[r2SCAN+rVV10] AgNbCl6 (C2/m): m*_DOS,h = 3.2 m0, effective density of states for holes at T = 300 K = 1.4e+20 cm⁻³, energy separation between the two highest valence bands = 0.48 eV
[r2SCAN] YCoIn2 (Cmcm): elastic tensor component C44 = 50.6 GPa, elastic tensor component C55 = 82.5 GPa, elastic tensor component C66 = 36.0 GPa
[r2SCAN] Ca₂Ir₃ZnSi₄ (P-4m2, No. 115): absolute value of the nuclear quadrupole coupling constant of zinc = 5.84 MHz, maximum zinc nuclear quadrupole resonance (NQR) frequency = 1.75 MHz
[r2SCAN+rVV10] Sc₄SnSbTe₂ (P2/m, No. 10): occupation n_5p per Te atom = 4.7, Te 5p-band center vs. E_F (occupied states) = -4.21 eV
[r2SCAN] La₃Ni₃Si (C2/m, No. 12): volume-specific absorption cross-section σ_abs/V of a small sphere in H₂O (400–700 nm) = 17 μm²/μm³, volume-specific absorption cross-section σ_abs/V of a small sphere in H₂O (700–1350 nm) = 5.4 μm²/μm³
[r2SCAN] rutile titania: elastic tensor component C11 = 291 GPa, elastic tensor component C12 = 198 GPa, elastic tensor component C13 = 165 GPa, elastic tensor component C33 = 517 GPa, elastic tensor component C44 = 128 GPa, elastic tensor component C66 = 237 GPa; vs lab value: C11 269 GPa, C12 177 GPa (rutile, 298 K), C13 149 GPa (rutile, single crystal, 293 K), C33 484 GPa (single crystal, 300 K), C44 125 GPa (rutile, single crystal, 293 K), C66 194.77 GPa (rutile, single crystal, 298 K)
[r2SCAN] MnAgAu₂ (Fm-3m, No. 225): bare Drude plasma energy = 6.15 eV, Q_LSP (−ε′/ε″) at 633 nm = 0.77, solar energy absorption of an opaque layer = 27 %, luminous transmittance of a 10 nm thick film = 31 %, average interband ε₂ between 800 and 2500 nm = 49
[r2SCAN+rVV10] C32H20Cu2Mo4N4O17 (P-1): elastic tensor component C45 = -0.6 GPa, elastic tensor component C46 = -8.0 GPa, elastic tensor component C56 = -4.0 GPa